Computed values

We ran LDA on rhombohedral YIrH6 in R-3m, no. 166 and found that its lowest optical phonon at the zone centre (negative if imaginary) is 71.61 cm⁻¹.
When InGa3N4 in R3m is calculated with HSE06, the volume is 12 Å³ per atom.
We ran r2SCAN on B19 TiAu martensite (+1% (001) biaxial strain) and found that its longest distance from Au to its first shell of neighbours is 2.991 Å and its strain normal to the (001) plane is -0.901 %.
We ran HSE06 on trigonal In3Al3P5Bi in P3m1, no. 156 (remark: doubtful: it includes the strain energy of another functional's geometry) and found that its formation energy is -0.3 eV per atom.
When 2H-SiC (+1.6% (11-20) biaxial strain) is calculated with r2SCAN0, the calculated band gap is 4.0 eV. When unstrained SiC (2H, P63mc) is measured, the band gap is 3.33 eV.
We ran r2SCAN-L on trigonal Hf3S2Se3Te in P3m1, no. 156 and found that its density of states within about 0.2 eV of the Fermi level is 0.183 states/eV per atom.
When cubic Sc6SiGeC2 in Fm-3m, no. 225 is calculated with LDA, the lowest optical phonon at the zone centre (negative if imaginary) is 88.11 cm⁻¹.
We ran PBEsol on cubic Ti2CoPb in F-43m, no. 216 and found that its density of states within about 0.2 eV of the Fermi level is 0.415 states/eV per atom, its mean Fermi velocity is 1.776 10⁵ m/s, its spin polarisation near the Fermi level is 64.90 %, its shear modulus (Hill average) is 37.90 GPa, its Young's modulus (Hill average) is 104.0 GPa and its elastic constant C11 is 169.6 GPa.
We ran PBEsol on monoclinic MgRhZn in Pm, no. 6 (remark: without LO-TO splitting) and found that its highest zone-center phonon frequency is 321 cm⁻¹.
We ran PBEsol on Cd3S2Se in Cmc21 and found that its density is 5.154 g/cm³, its lattice constant c is 6.810 Å and its mean distance from the Cd site to its 4 nearest neighbours is 2.560 Å.
When cubic CaF2 in Fm-3m, no. 225 (under uniaxial strain of +2% in the [110] direction) is calculated with r2SCAN, the energy relative to the unstrained cell is 1.683 meV/atom and the uniaxial stress, positive in tension is 2.006 GPa.
When BiScF6 in R-3 is calculated with PET-MAD-S 1.6 (machine-learned potential), the lowest optical phonon at the zone centre (negative if imaginary) is -26.40 cm⁻¹.
We ran LDA on rhombohedral ordered Be2Si0.5Ge0.5 in R-3m, no. 166 and found that its density of states within about 0.2 eV of the Fermi level is 0.121 states/eV per atom.
When Y2GaSi2 in P4/mbm is calculated with HISS, the volume is 20 Å³ per atom.
When cubic Cs2RbAsF6 in Fm-3m, no. 225 is calculated with mBEEF, the volume is 22 Å³ per atom.
When tetragonal Hf2ZrGeO8 in I-4, no. 82 is calculated with HSE06, the volume is 11 Å³ per atom.
When CuGeAsS in R3m is calculated with PBEsol, the volume is 20 Å³ per atom.
We ran PBEsol on hexagonal Pt2Te in P6_3/mmc, no. 194 (under uniaxial strain of +1.5% in the [1-100] direction) and found that its density of states within about 0.2 eV of the Fermi level is 0.472 states/eV per atom, its energy relative to the unstrained cell is 1.304 meV/atom and its uniaxial stress, positive in tension is 1.458 GPa.
We ran PBEsol on cubic TiPd7 in Fm-3m, no. 225 (+3% (001) biaxial strain) and found that its lowest optical phonon at the zone centre (negative if imaginary) is 12.21 cm⁻¹.
When Sn2Ge7Si in Imm2 is calculated with PBEsol, the volume is 25 Å³ per atom.
When pyrite-type PbO2 in Pa-3 is calculated with r2SCAN, the volume is 13 Å³ per atom. In the lab, PbO2 (P42/mnm) shows a volume of 13.88 Å³/atom (diffraction).
We ran OFR2 on rhombohedral Ga3Al4P7 in R3m, no. 160 (same cell size and shape as Ga3Al4As7) and found that its calculated band gap is 1.4 eV.
We ran HISS+SOC on trigonal InGaTe in P3m1, no. 156 (under uniaxial strain of -1% in the [0001] direction) and found that its density of states within about 0.2 eV of the Fermi level is 0.232 states/eV per atom, its mean Fermi velocity is 7.777 10⁵ m/s, its energy relative to the unstrained cell is 0.178 meV/atom and its uniaxial stress, positive in tension is -0.187 GPa.
When orthorhombic Ca6HfSe5S3 in Fmm2, no. 42 is calculated with r2SCAN, the mean electronic relative permittivity is 4.990 and the long-wavelength refractive index (mean over directions) is 2.234.
We ran Hartree-Fock on rhombohedral Hg2Zn3Se4Te in R3m, no. 160 ((0001) biaxial strain, ε∥ = +1%, ε⊥ = 0) and found that its calculated band gap is 6.2 eV.
When rhombohedral Ti2Ru3Bi2 in R3m, no. 160 (same cell size and shape as Ti2Ru3Sb2) is calculated with PET-MAD-S 1.6 (machine-learned potential) (remark: without LO-TO splitting), the highest zone-center phonon frequency is 268 cm⁻¹.
When orthorhombic NaCaClBr2 in Cmcm, no. 63 is calculated with PBEsol, the bulk modulus is 23 GPa.
When In4NPAs2 in P-4m2 is calculated with PET-OMAD-S (machine-learned potential), the lowest optical phonon at the zone centre (negative if imaginary) is 42.10 cm⁻¹.
We ran PBEsol on rhombohedral Rb2InBiI6 in R-3, no. 148 and found that its hole mass (harmonic mean over directions) is 0.107 m_e.
We ran PBEsol on YLu3Zr2P6 in Amm2 (-0.75% biaxial strain in the (010) plane) and found that its lowest optical phonon at the zone centre (negative if imaginary) is 80.52 cm⁻¹.
We ran PET-OMat-S (machine-learned potential) on cubic MnGa4 in Im-3m, no. 229 (+1% (001) biaxial strain) and found that its highest zone-centre vibration of the computed cell is 306.0 cm⁻¹, its energy relative to the unstrained cell is 1.691 meV/atom and its mean in-plane stress, positive in tension is 1.542 GPa.
When trigonal YScAlN3 in P3m1, no. 156 (under uniaxial strain of +0.8% in the [1-100] direction) is calculated with PBEsol, the volume is 11 Å³ per atom.